We ran PET-OMat-S (machine-learned potential) on NaLiSi₄N₆ (Cm) and found that its mean atomic volume is 10.4 Å3/atom. We ran DFT-PBEsol on Ti2SnO6 (C222) and found that its mean atomic volume is 20.9 Å3/atom. When 4H-tin diselenide is calculated with PET-MAD-S 1.6+D3(BJ) (machine-learned potential), the mean atomic volume is 26.1 Å3/atom. Experiment gives SnSe2 (P-3m1) a volume of 25.74 Å³/atom (diffraction). When Si3C (Imm2) is calculated with Tersoff (force field), the mean atomic volume is 14.5 Å3/atom. When WNi (P4/mmm) is calculated with MACE-MPA-0 (machine-learned potential), the mean atomic volume is 13.4 Å3/atom. When In₂AlAsSb₂ (F222) is calculated with DFT-PBEsol, the mean atomic volume is 24.0 Å3/atom. We ran SevenNet-0 (machine-learned potential) on CoCu₂S₄ (Imma) and found that its mean atomic volume is 16.0 Å3/atom. When Ba₂ZrRuO₆ (P4/mmm) is calculated with MACE-MPA-0 (machine-learned potential), the mean atomic volume is 14.5 Å3/atom. We ran PET-OMat-S (machine-learned potential) on zincblende indium nitride and found that its mean atomic volume is 16.1 Å3/atom. In the lab, InN (P63mc) shows a volume of 15.39 Å³/atom (diffraction). We ran rev-vdW-DF2 on boron nitride (BN) (P6̄m2) and found that its mean atomic volume is 8.8 Å3/atom. As measured, BN (F-43m) has a volume of 5.91 Å³/atom (diffraction). When CsKGeF₆ (P3m1) is calculated with PET-MAD-S 1.6+D3(BJ) (machine-learned potential), the mean atomic volume is 16.3 Å3/atom. When WMo₃ (P4/mmm) is calculated with EAM (force field), the mean atomic volume is 15.8 Å3/atom.